Calculated properties

* AgBiClP, 2D sheet: DFT (LDA) lowest ω$_{opt}$(Γ) (< 0 if imaginary) 47.81 1/cm
* AlMnRuTa (space group F$\bar{4}$3m, #216), -1% (001) biaxial strain: DFT (LDA) D$_{calc}$ 11.38 g/cc, average nearest-neighbor distance 2.584 Å, minimum first-shell coordination distance d$_{min}$ of Mn 2.584 Å, longest Mn–neighbour distance in the first coordination sphere 2.584 Å, out-of-plane strain ε$_{⊥}$ for the (001) orientation 0.972 %
* Ag$_{2}$Au$_{3}$Pd$_{4}$Sn$_{3}$ (space group P$\bar{3}$m1, #164): DFT-PBEsol V/N 17.1 Å³/atom
* ScZnGe (space group P-62m): DFT (LDA) V/N 16.4 Å³/atom
* AlTaO4 (space group C2/m), +1.5% biaxial strain in the (001) plane: HSE06@PBE calculated band-gap energy 5.95 eV
* HfNiPb (space group F-43m): GW (G0W0 from PBE) calculated lowest direct bandgap 1.839 eV
* CdZn3Se4 (space group P-43m), -0.8% biaxial strain in the (001) plane: HSE06@PBE calculated lowest direct bandgap 2.031 eV [experiment: CdZn3Se4 (alloy, F-43m): band gap 2.46 eV (film, 15 K, photoluminescence)]
* O$_{4}$SiTi (space group F$\bar{4}$3m, #216), -0.75% (001) biaxial strain: DFT-PBE (remark: without LO-TO splitting) highest optical phonon frequency at Γ 1059 1/cm
* GaB5N3Sb3 (space group C2), at 3 GPa: PBE+D3(BJ) a-axis length 8.821 Å, unit-cell edge length b 5.038 Å, lattice parameter c 9.122 Å, D$_{calc}$ 4.432 g/cc, average nearest-neighbor distance 1.691 Å, minimum first-shell coordination distance d$_{min}$ of B 1.379 Å
* Al$_{3}$Cd$_{3}$InO$_{12}$Sc$_{2}$ (space group Cm, #8), in the unit cell of Sc$_{2}$InAl$_{3}$Mg$_{3}$O$_{12}$: DFT (r2SCAN) CBM effective mass 0.47 m_0
* Sc3Ga2N5 (space group I4/mmm): DFT (r2SCAN) calculated band-gap energy 0.87 eV
* PdSi (space group Fm$\bar{3}$m, #225), under 1.5 GPa pressure: DFT-PBE (remark: doubtful: it includes the strain energy of another functional's geometry) enthalpy with the Pnma phase taken as zero 443.3 meV atom⁻¹